Calculated properties

With spin-polarised G₀W₀@HSE06, we obtain for NiMn(CO₃)₂ (space group R3̄) (start: HSE06) an energy of the lowest unoccupied d state relative to the CBM (G0W0 on HSE06) of 0.00 eV.

With r²SCAN, we obtain for EuNiAs (space group P6₃/mmc) a modulus of rigidity (G) of 42 GPa and a Young's modulus (Y) of 107 GPa.

Calculations on CuPt-type InAlP₂ with r2SCAN+rVV10 yield a calculated V(dE_g/dV) of 1.92 eV, a bandgap shift per unit pressure of -24.0 meV per GPa and a calculated volume deformation potential of the minimum direct band gap of -6.18 eV.

Calculations on Mo₃S₄Br₄ (space group R3m) with r2SCAN+D4 yield a volume per atom of 23.1 Å³ per atom.

Calculations on Ba₂Ca₃Gd₂Te₈ (space group P2) with r2SCAN+rVV10 yield a ΔEf of -1.81 eV atom⁻¹.

With r²SCAN, we obtain for RbSiF₅ (space group R32) a volume per atom of 16.7 Å³ per atom.

Calculations on Li₂MoO₂F (space group Cmc2₁) with r2SCAN+U yield a density of 4.58 g/cm^3 and an energy relative to competing phases of 38 meV atom⁻¹.

Calculations on KNpIrH₆ (space group P4/nmm) with r²SCAN yield a highest magnetic moment on any atom of 3.66 Bohr magnetons and a Fermi-level spin polarization magnitude of 38 %.

Calculations on cubic Na3SbSe4 (space group I-43m) with r²SCAN yield a volume per atom of 26.3 Å³ per atom. Experiment gives it a volume of 26.38 Å³/atom (diffraction).

With r2SCAN+rVV10, we obtain for Gd(OH)₃·H₂O (space group P2₁) a magnetic energy difference ΔE = E_other − EFM (lowest-energy other order) of -1 meV per magnetic atom.

Calculations on MgAl2H8 (space group P2) with DD-RSH-CAM yield a calculated energy band gap of 5.38 eV.

Calculations on Ba₂LuBeO₃(BO₃) (space group R3m) with r²SCAN yield a ΔEf of -3.18 eV atom⁻¹.

Calculations on chalcopyrite LiInTe2 (space group I-42d) with r²SCAN yield a volume per atom of 33.4 Å³ per atom.

With HSEsol, we obtain for Na2SiN2 (space group Ibam) a calculated minimum direct band gap of 3.98 eV, a density of 2.78 g/cm^3 and an energy relative to competing phases of 11 meV atom⁻¹.

With HSE, we obtain for K2PbO3 (space group C2/m) a calculated energy band gap of 2.47 eV.

Calculations on TiSn₂O₄ (space group P2₁/c) with r2SCAN+rVV10 yield a density of 5.45 g/cm^3 and a cohesive energy of 5.56 eV atom⁻¹.

Calculations on YbCuAs (space group P6₃/mmc) with r²SCAN yield a calculated energy band gap of 0.00 eV.

With r²SCAN, we obtain for Al₃AsP₂ (space group Cmc2₁) a ΔEf of -0.70 eV atom⁻¹.

With r²SCAN, we obtain for Na₇Cu₂Cl₁₁ (space group P1̄) a density of 2.35 g/cm^3, an energy relative to competing phases of 59 meV atom⁻¹ and a cohesive energy of 3.11 eV atom⁻¹.

With GGA-PBE, we obtain for GdMgPt (space group P-62m) a net magnetic moment μ of 0.00 μ_B/atom. In the lab, it shows a net moment of 2.41 μB/atom.

Calculations on AsF₅ (space group P6₃/mmc) with rev-vdW-DF2 yield a net magnetic moment μ of 0.00 μ_B/atom.

With r²SCAN, we obtain for Fe₄BeSi₄ (space group I4mm) (remark: the magnetic order is undecided) a highest magnetic moment on any atom of 0.25 Bohr magnetons, a magnetisation μ0M of 0.00 T, a Fermi-level spin polarization magnitude of 0.0 % and a magnetic energy difference ΔE = E_other − EFM (lowest-energy other order) of -1 meV per magnetic atom.

With HSE, we obtain for LaCuOSe (space group P4/nmm) a calculated minimum direct band gap of 2.68 eV. Measurements on it find a band gap of 2.8 eV (ZrCuSiAs type).

Calculations on Li₅AlO₄ (space group I4̄2m) with r²SCAN yield a density of 2.39 g/cm^3 and a cohesive energy of 4.56 eV atom⁻¹. When Li5AlO4 (phase not stated) is measured, the density is 2.22 g/cm³.